Simulation summary

| Crystal | Symmetry | System | Functional | Remark | Result | lab value |
|---|---|---|---|---|---|---|
| Rb2NaSc(BO3)2 | P-3m1 | - | hybrid DFT (HSE06) | without LO-TO splitting | top zone-centre optical mode 1188 1/cm | - |
| TiTeSe | P21/m | - | r2SCAN, from the Fermi surface | - | average plasma frequency ω_p 1.63 eV | - |
| Li2ZrHgCd2 | P4/mmm | - | r2SCAN with the coupling to phonons | - | Sommerfeld constant γ from r2SCAN 10.83 mJ/(mol K²) | - |
| β-zinc(II) oxalate | - | - | r2SCAN+D4 | - | wavenumber of the softest optical phonon 76 1/cm; highest zone-centre phonon wavenumber with the longitudinal-optical (LO) correction 1766 1/cm; total hyperbolic bandwidth 438 1/cm; lowest polar transverse optical phonon frequency ω_TO 76 1/cm | - |
| TlI-type silver monochloride | Cmcm | - | DFT (r2SCAN) | without LO-TO splitting | top zone-centre optical mode 181 1/cm | AgCl (Fm-3m): highest zone-centre phonon = 119 cm⁻¹ (25 K, far-infrared reflection) |
| Ra3Ba | Pm-3m | - | DFT (r2SCAN) | - | crystal density 4.67 g cm⁻³; formation energy ΔE_cp relative to the most competing phases 26 meV atom⁻¹; cohesive energy 1.58 eV atom⁻¹; DOS at the Fermi level 0.88 per eV per atom | - |
| Ba2Sr2As2O | I4/mmm | - | DFT (r2SCAN) | - | net spin moment 0.00 μB per atom | - |
| PdSi3P4 | P-43m | - | r2SCAN+rVV10 | - | atomic volume 18.2 Å³/atom | - |
| MgCdO2 | Fd-3m | - | DFT (r2SCAN) | - | hole effective mass in the heaviest direction 2.18 m_0; vertical energy spacing from the valence band edge to the next band below 0.00 eV; smallest splitting between the lowest and next conduction bands near the conduction band minimum 3.36 eV; smallest energy separation to the next band among states near the valence band maximum 0.00 eV | - |
| AuSnSb | P213 | - | r2SCAN, for the best-conducting or the mean polarisation | above a zero of ε1 at 0.36 eV that is too damped to count | energy of the lowest-lying plasmon mode for the most conducting or the mean polarization 14.58 eV | - |
| BaCrS2 | P4/nmm | - | DFT (r2SCAN) | the magnetic order is undecided | net spin moment 0.00 μB per atom | - |
| NaPd3O4 | Pm-3n | - | DFT (r2SCAN) | - | crystal density 7.42 g cm⁻³; formation energy ΔE_cp relative to the most competing phases -56 meV atom⁻¹; cohesive energy 3.98 eV atom⁻¹; DOS at the Fermi level 0.31 per eV per atom | - |
| LiNi4Sn5 | P-6m2 | - | phonons alone in r2SCAN, at 300 K | - | electron MFP at 300 K from r²SCAN 11.1 nm | - |
| Mg6HfO8 | Fm-3m | - | DFT (r2SCAN) | - | atomic volume 10.5 Å³/atom | - |
| Hf5Si3C | P63/mcm | - | r2SCAN+rVV10 | - | ΔE_f -0.90 eV atom⁻¹ | - |
| hafnium(III) nitride | P6_3/mmc | - | DFT (r2SCAN) | - | crystal density 13.83 g cm⁻³; DOS at the Fermi level 0.213 per eV per atom | HfN (cubic, Fm-3m): density = 13.8 g/cm³ (298 K) |
| SnMoO4 | P2_13 | - | hybrid DFT (HSE06) | - | theoretical smallest direct gap 3.85 eV | - |
| Na2AlSi | P4/nmm | compare: mixture | RPBE | - | RPBE equilibrium volume 26.03 Å³/atom; E_form (GGA-RPBE) -0.049 eV atom⁻¹ | - |
| Ra2MgPdH6 | Fm-3m | - | DFT (r2SCAN) | - | frequency of the highest optical mode at q = 0 neglecting LO–TO splitting 866 1/cm | - |
| TlAsO4 | I-4 | - | hybrid DFT (HSE06) | - | theoretical smallest direct gap 3.89 eV; crystal density 4.84 g cm⁻³; formation energy ΔE_cp relative to the most competing phases 55 meV atom⁻¹ | - |
| LaReCN2 | P4/mmm | - | DFT (r2SCAN) | - | crystal density 9.59 g cm⁻³; formation energy ΔE_cp relative to the most competing phases 439 meV atom⁻¹; cohesive energy 6.14 eV atom⁻¹; DOS at the Fermi level 0.34 per eV per atom | - |
| Th3P4-type La3Se4 | - | temperature: 1200 | PET-MAD, by classical dynamics at 300 K | - | linear thermal expansion coefficient at 300 K from molecular dynamics with a universal interatomic potential 15.4 ppm/K | - |
| NbNi5Ga4 | P63/mmc | - | a learned potential, quasi-harmonic to first order, on a structure that the potential relaxed and DFT didn't | - | average linear thermal expansion coefficient at 300 K (machine-learning potential) 14.0 ppm/K; average linear CTE (300–1000 K, MLIP) 14.6 ppm/K; MLIP-predicted mode-averaged Gruneisen parameter at T = 300 K 2.30; α_V K_T (300 K, ML potential) 7.10 MPa/K; linear thermal expansion coefficient along the a axis at 300 K from a machine-learning potential 14.0 ppm/K; α_b (300 K, MLIP) 14.0 ppm/K | - |
| BaCoRuSb2 | I-4m2 | - | DFT (PBEsol) | - | line resistivity at 8 nm linewidth and 300 K (square cross-section) 73.5 μΩ cm | - |
| potassium hexachlorotechnetate(IV) | Fm-3m | - | DFT (LDA) | - | attenuation length at a wavelength of 30.4 nm from time-dependent DFT 52.0 nm; attenuation length at a wavelength of 58.4 nm from time-dependent DFT 9.6 nm; TD-DFT reflectivity R at λ = 30.4 nm 0.47 %; TD-DFT reflectivity R at λ = 58.4 nm 8.0 %; optical penetration depth at 30.4 nm divided by that at 58.4 nm 5.4 | - |
| CaP3 | P-1 | - | r2SCAN+rVV10 | - | net spin moment 0.00 μB per atom | - |
| BaPdBi | P-6m2 | - | DFT (r2SCAN) | - | crystal density 7.89 g cm⁻³; formation energy ΔE_cp relative to the most competing phases -22 meV atom⁻¹; cohesive energy 3.66 eV atom⁻¹; DOS at the Fermi level 0.68 per eV per atom | - |
| SrCd2BrCl5 | P3m1 | - | r2SCAN+D3 | - | crystal density 3.82 g cm⁻³; formation energy ΔE_cp relative to the most competing phases 100 meV atom⁻¹ | - |
| cobalt monoboride | Pnma | - | DFT (r2SCAN) | - | net spin moment 0.00 μB per atom | - |
| Zr2AuIn | I4/mmm | - | DFT (PBEsol) | - | net spin moment 0.00 μB per atom | - |
| SrCu2Si | R-3m | - | DFT (r2SCAN) | - | minimum ħω_p over polarizations 3.32 eV; total solar absorptance of a smooth, flat surface 43 %; plasmonic FOM (−Re ε/Im ε) at 555 nm 0.73; reflectance at 555 nm 61 %; daylight transmittance at a film thickness of 10 nm 42 %; reflectance difference between polarizations at 555 nm 18 points | - |
| HfTe | P-6m2 | element: Te | PBEsol, harmonic | - | Te RMS thermal displacement per Cartesian direction at 298 K from PBEsol 0.065 Å | - |